DFT results

GaSb-I | DFT-PBE | mean atomic volume: 30.0 A^3/atom
Sb2STe2, sheet, +1.5% biaxial strain in its plane | DFT (LDA) (remark: doubtful) | E_vac − E_VBM: 5.15 eV
high quartz (SiO2), +1.2% biaxial strain in the (10-10) plane | mBJ | calculated lowest direct band-gap energy E_dir: 8.232 eV; vs expt.: unstrained SiO2 (P42/mnm): optical gap = 8.75 eV (single crystal, 290 K, optical absorption threshold)
B3 AlP, -0.8% biaxial strain in the (111) plane | GFN1-xTB (tight binding) | elastic strain energy: 1.330 meV atom⁻¹ | mean in-plane stress σ∥ (positive = tensile): -1.268 GPa
Bi1 Se1 (P6_3/mmc, #194) | DFT-PBEsol | formation enthalpy: -0.16 eV/atom; vs expt.: Bi1 Se1 (P-3m1): formation enthalpy = -46.1 kJ/mol, or -0.2389 eV/atom (298.15 K)
Pd6Ge2Si (P-6), -3.6% biaxial strain in the (0001) plane | DFT (r2SCAN) | (0001) out-of-plane strain: 5.887 %
F6 Rb2 Th1 (P-62m, #189), on the lattice of K2ThF6 | DFT (r2SCAN) | bulk modulus B: 76 GPa
B1 VC, at 5 GPa | GFN1-xTB (tight binding) (remark: without LO-TO splitting) | highest Γ-point phonon frequency: 451 cm-1
CdZnNbVO7 (P1), -1% biaxial strain in the (001) plane | DFT-PBE | lattice parameter along the a axis: 5.310 angstrom | lattice parameter b: 5.375 angstrom | c-axis lattice parameter: 5.958 angstrom | mass per unit volume: 4.535 g/cm3 | mean nearest-neighbour (NN) spacing: 1.826 angstrom | shortest center-to-vertex distance in the Nb coordination polyhedron: 1.854 angstrom
ordered Mg0.2Zn0.8O (C2/m, #12) | DFT (r2SCAN) | formation enthalpy: -1.82 eV/atom
ordered Hf0.5Zr0.5S2 (I-4m2, #119) | AM05 | mean atomic volume: 23.0 A^3/atom
Ni3 Pt1 Si4 (P4mm, #99) | DFT (r2SCAN) | calculated E_gap: 0.00 eV
N4 Ni3 (Fd-3m, #227), on the lattice of Ni3O4 | DFT (r2SCAN) | N(E) within ~0.4 eV of EF: 0.575 states/eV per atom
ZrTiCu2 (Cm) | DFT-PBEsol | formation enthalpy: -0.07 eV/atom
Cu2GaAlO4 (P-3m1) | AM05 (remark: doubtful) | hole effective mass (harmonic mean over directions): 1.880 m0
Ag6 Cu1 Li1 O4 (C2, #5) | MACE-MPA-0+D3(BJ) (machine-learned potential) | mean atomic volume: 14.1 A^3/atom
O8 Sn1 Ti2 Zr1 (I-4, #82), -2.4% uniaxial strain along [001] | DFT-PBEsol | strain averaged over the two transverse directions: 0.506 %
Ga1 O6 Sc3 (R3, #146), at 20 GPa | DFT (LDA) | hole effective mass (harmonic mean over directions): 1.046 m0
SrCaTi2O6 (P4/mmm) | DFT-PBEsol | effective mass of electrons: 0.54 m0
C2 Cd1 Pt1 (P4/nmm, #129) | DFT-PBE (remark: doubtful) | N(E) within ~0.2 eV of EF: 0.059 states/eV per atom
Cd1 Hg1 Se1 Te1 (I-4m2, #119) | PBEsol+D3(BJ) (remark: doubtful: it includes the strain energy of another functional's geometry) | formation enthalpy: -0.22 eV/atom
Al2 Co1 Ru1 (P4/mmm, #123), +2% uniaxial strain along [110], other dimensions held | DFT-PBE | N(E) within ~0.2 eV of EF: 0.577 states/eV per atom | average Fermi velocity: 4.150 10⁵ m/s
Ag1 Cl3 K2 (P-3m1, #164) | GW (G0W0@LDA) | calculated E_gap: 4.97 eV
WS2, sheet | DFT (r2SCAN) | work function Φ: 5.08 eV